Calculated properties

| Formula | Space group | Case | measured | Functional | Cell volume per atom [A^3/atom] |
|---|---|---|---|---|---|
| PdB | No. 62 | - | - | CHGNet 0.3.0 (machine-learned potential) | 10.7 |
| PbGeSi14 | P-42m | +0.8% uniaxial strain along [001] | - | GFN1-xTB (tight binding) | 23.2 |
| NiSe | No. 131 | uniaxially strained by -1.5% along [001] | unstrained NiSe (P63/mmc): volume = 15.51 Å³/atom (diffraction) | DFT-r2SCAN | 18.5 |
| LiPSe2 | Cc | - | - | WC | 20.5 |
| FeSb | No. 194 | - | - | SevenNet-0 (machine-learned potential) | 17.5 |
| hexagonal Ni2In | No. 194 | external pressure of 2 GPa | Ni2In (P63/mmc) at ambient pressure: volume = 12.97 Å³/atom (diffraction) | DFT (LDA) | 13.0 |
| HfTi2C3 | No. 139 | - | - | DFT-r2SCAN | 11.0 |
| HfTaN2 | No. 123 | - | - | DFT-PBEsol | 10.9 |